First-principles data

| Compound | Space group | System | Theory | Remark | Result | experiment |
|---|---|---|---|---|---|---|
| CoPtCu6 | P-6m2, no. 187 | - | LDA | - | density of states within about 0.2 eV of the Fermi level 0.840 states/eV per atom; spin polarisation near the Fermi level -63.66 %; largest spin moment on one atom 1.447 μB | - |
| FeBiBr | Pmn2_1, no. 31 | - | GGA-PBEsol | - | density of states within about 0.2 eV of the Fermi level 0.720 states/eV per atom; spin polarisation near the Fermi level -48.49 %; largest spin moment on one atom 2.240 μB | - |
| KInOSe | Pmm2, no. 25 | +2.4% uniaxial deformation along [100] | GGA-PBEsol | - | density of states within about 0.2 eV of the Fermi level 0.125 states/eV per atom; energy relative to the unstrained cell 3.217 meV/atom; uniaxial stress, positive in tension 1.811 GPa | - |
| Ba2AsSbS6 | Fm-3m, no. 225 | - | GGA-PBE | - | density of states within about 0.2 eV of the Fermi level 0.438 states/eV per atom | - |
| TiTaAl2 | Cmmm, no. 65 | - | LDA | - | density of states within about 0.2 eV of the Fermi level 0.603 states/eV per atom; mean Fermi velocity 4.466 10⁵ m/s | - |
| NbCoSi | P-62m | +2.25% shear strain between [0001] and [1-100] | GGA-PBEsol | - | density of states within about 0.2 eV of the Fermi level 0.850 states/eV per atom; energy relative to the unstrained cell 3.153 meV/atom; shear stress 3.440 GPa | - |
| ordered Ge0.75Sn0.25 | P-4m2, no. 115 | - | GGA-PBE | doubtful | density of states within about 0.2 eV of the Fermi level 0.067 states/eV per atom | - |
| AuInS2 | P3m1, no. 156 | - | GGA-PBE | - | density of states within about 0.2 eV of the Fermi level 0.187 states/eV per atom | - |
| Ge2BiGaTe5 | P3m1, no. 156 | - | LDA | doubtful: the cells may differ in a second way, such as a distortion that only some of them made, so their differences needn't come from the stated change | density of states within about 0.2 eV of the Fermi level 0.381 states/eV per atom | - |
| MoIr | R-3m | +4.5% biaxial strain in the (0001) plane, other dimensions held | GGA-PBEsol | - | density of states within about 0.2 eV of the Fermi level 0.880 states/eV per atom; mean Fermi velocity 5.809 10⁵ m/s; energy relative to the unstrained cell 126.8 meV/atom; mean in-plane stress, positive in tension 27.89 GPa | - |
| C15 ZrNi2 | - | - | PW91 | - | density of states within about 0.2 eV of the Fermi level 1.047 states/eV per atom | - |
| LuPdIn | P-62m | +1% biaxial strain in the (0001) plane | r²SCAN | - | density of states within about 0.2 eV of the Fermi level 0.596 states/eV per atom; mean in-plane stress, positive in tension 1.439 GPa | - |
| body-centered cubic vanadium | - | - | MS2 | - | density of states within about 0.2 eV of the Fermi level 1.774 states/eV per atom; mean Fermi velocity 3.923 10⁵ m/s; shear modulus (Hill average) 27.57 GPa; Young's modulus (Hill average) 79.01 GPa; elastic constant C11 273.8 GPa; elastic constant C12 156.2 GPa | shear modulus 47 GPa (300 K), Young's modulus 127.6 GPa (isotropic mean value), C11 230.9 GPa (bcc, 298 K), C12 119 GPa (single crystal, 300 K) |
| NbMoSe2S2 | P3m1, no. 156 | -1% uniaxial deformation along [1-100] | GFN1-xTB (tight binding) | - | density of states within about 0.2 eV of the Fermi level 0.772 states/eV per atom; energy relative to the unstrained cell 0.526 meV/atom; uniaxial stress, positive in tension -1.094 GPa | - |
| CuBiS2 | Amm2, no. 38 | - | GGA-PBEsol | - | density of states within about 0.2 eV of the Fermi level 0.268 states/eV per atom; mean Fermi velocity 4.424 10⁵ m/s | - |
| In2SbBr | P-6m2 | - | PBEsol+D3(BJ) | - | density of states within about 0.2 eV of the Fermi level 0.445 states/eV per atom | - |
| TiSSe | - | sheet, on the lattice of MoSSe | GGA-PBE | - | density of states within about 0.2 eV of the Fermi level 0.411 states/eV per atom | - |
| Sr2HfNbO6 | I4/m | - | GGA-PBE | - | density of states within about 0.2 eV of the Fermi level 0.247 states/eV per atom | - |
| MgCu2-type ScAl2 | - | - | GGA-PBE | - | density of states within about 0.2 eV of the Fermi level 0.614 states/eV per atom | - |
| ordered IrGe0.25Si0.75 | R3, no. 146 | - | GGA-PBEsol | doubtful | density of states within about 0.2 eV of the Fermi level 0.097 states/eV per atom | - |
| SbGaNP | Pm | +1.5% uniaxial strain along [001] | GGA-PBEsol | - | density of states within about 0.2 eV of the Fermi level 0.116 states/eV per atom; energy relative to the unstrained cell 0.685 meV/atom; uniaxial stress, positive in tension 0.784 GPa | - |
| CoNiB2 | P2_1/m, no. 11 | uniaxially strained by -2.4% along [001], zero transverse strain | GGA-PBE | - | density of states within about 0.2 eV of the Fermi level 0.450 states/eV per atom | - |
| TaMoSe4 | - | ultrathin sheet, +1% in-plane uniaxial strain perpendicular to the shortest lattice vector | r²SCAN | - | density of states within about 0.2 eV of the Fermi level 0.496 states/eV per atom; energy relative to the unstrained cell 0.929 meV/atom; uniaxial stress, positive in tension 0.995 N/m | - |
| titanium aluminide | P4/nmm, no. 129 | - | GGA-PBEsol | - | density of states within about 0.2 eV of the Fermi level 0.940 states/eV per atom; mean Fermi velocity 3.263 10⁵ m/s | - |